Computed values

cubic Laves phase LaPt2 was studied in r2SCAN, where its softest optical mode frequency at q = 0 (negative if unstable) equals 54.78 cm-1.
Within HSE06, Nb2Ru2CN3 (P2/m) is found to have a near-Fermi-level density of states (DOS, window half-width ≈ 0.2 eV) of 0.293 states/eV per atom.
LaYPtGe (Amm2, orthorhombic) was studied in optB88-vdW, where its near-Fermi-level density of states (DOS, window half-width ≈ 0.2 eV) equals 0.530 states/eV per atom and its Fermi velocity averaged over the Fermi surface equals 3.144 10⁵ m/s.
VN2S6 (R3, rhombohedral) was studied in vdW-DF-cx, where its near-Fermi-level density of states (DOS, window half-width ≈ 0.2 eV) equals 0.408 states/eV per atom.
In experiments on AlZr (Cmcm), the density is 5.02 g/cm³ (X-ray density, Guinier X-ray diffraction). Within r2SCAN, AlZr (P4/nmm, tetragonal) is found to have a density of 5.045 g/cc, a mean nearest-neighbour (NN) spacing of 2.834 Å, a length of lattice vector a of 3.164 Å, a lattice constant c of 7.773 Å and a mean distance d_avg of the 12 nearest atoms from the Al site of 2.944 Å.
In the lab, CoPt (P4/mmm) shows a volume of 13.34 Å³/atom (diffraction). Within r2SCAN, CoPt (Pmma, orthorhombic) (remark: not the ground state) is found to have a V/N of 13.4 Å^3/atom.
Within PBEsol, Ga5PBi3Sb (Imm2) is found to have an E_form of -0.01 eV atom⁻¹.
Cs6OTe2 (P-3m1, trigonal) was studied in PBEsol, where its ε(0) equals 11.8.
BaHfSb2O8 (P-3m1, trigonal) was studied in r2SCAN, where its conduction-band effective mass equals 0.44 mₑ.
Within PBEsol+U, ScLiO2 (R-3m, rhombohedral) (remark: doubtful: the cell is unstable against strain in DFT) is found to have a c11 of 221.0 GPa, a c12 of 59.87 GPa, a c13 of 46.97 GPa, a c33 of 296.4 GPa and a c44 of -16.43 GPa.
Ca2Rh (Fm-3m) was studied in LDA, where its E_form equals -0.24 eV atom⁻¹.
Within MACE-MPA-0 (machine-learned potential), In4BiSb3 (I4mm, tetragonal) (remark: without LO-TO splitting) is found to have a maximum zone-center phonon frequency (no LO-TO splitting) of 140 cm-1.
MgCd2S2Se (I-4m2, tetragonal) was studied in WC, where its V/N equals 25.3 Å^3/atom.
Within r2SCAN, CuGa3P2Se2 (P-4m2, tetragonal) is found to have a c13 of 58.47 GPa, a c33 of 115.0 GPa, a c44 of 51.31 GPa, a Voigt-Reuss-Hill Poisson ratio ν_VRH of 0.274, a polycrystalline longitudinal elastic wave velocity vl of 5.269 km s⁻¹ and a transverse wave speed cT in a polycrystalline solid of 2.942 km s⁻¹.
Mg2AuNi (P4/mmm) was studied in PBEsol, where its E_form equals -0.33 eV atom⁻¹.
Within r2SCAN, K3NbO4 (I4/mmm, tetragonal) (remark: doubtful) is found to have a directional harmonic mean hole mass ⟨1/mh*⟩⁻¹ of 0.722 mₑ.